formula	symmetry	method	remark	result	measured
olivine-type Mg2SiS4	-	DFT-HSE06	-	calculated smallest valence-to-conduction band separation at the same k-point 4.03 eV	-
Cs2Zr3Se6	Cm	r2SCAN+rVV10	-	transport spin polarization (negative if minority spins dominate) 0.0 %; root mean square Fermi velocity 4.79 10⁵ m/s; minimum plasma frequency over all directions 0.15 eV; resistivity–MFP product 29.7 10⁻¹⁶ Ω m²; resistivity–mean free path product along the most favorable axis 19.8 10⁻¹⁶ Ω m²; ω_p (maximum over directions) 3.47 eV	-
Na2SrPt3H9	P-3m1	DFT-r2SCAN	-	formation enthalpy -0.47 eV/atom	-
BaZn2ThO5	P4/mmm	DFT-r2SCAN	-	magnetization M 0.00 Bohr magnetons per atom	-
PdSbPo	Pca21	r2SCAN+rVV10	-	magnetization M 0.00 Bohr magnetons per atom	-
SrBPO5	P3121	r2SCAN+rVV10	-	static dielectric constant 7.7	-
ordered Hf0.5Zr0.5N	R-3m	phonons alone in PBEsol, at 300 K	-	electron λ_mfp(300 K) 6.0 nm	-
NdTiGe	P4/nmm	DFT-r2SCAN	4f moments left out	largest atomic magnetic moment 0.81 μ_B; spontaneous magnetization 0.29 T; absolute value of the spin polarization at E_F 23 %; lowest energy among non-FM spin configurations, referenced to FM 56 meV per magnetic atom	ordered moment = 2.48 μB (for Nd, 2 K, neutron powder diffraction)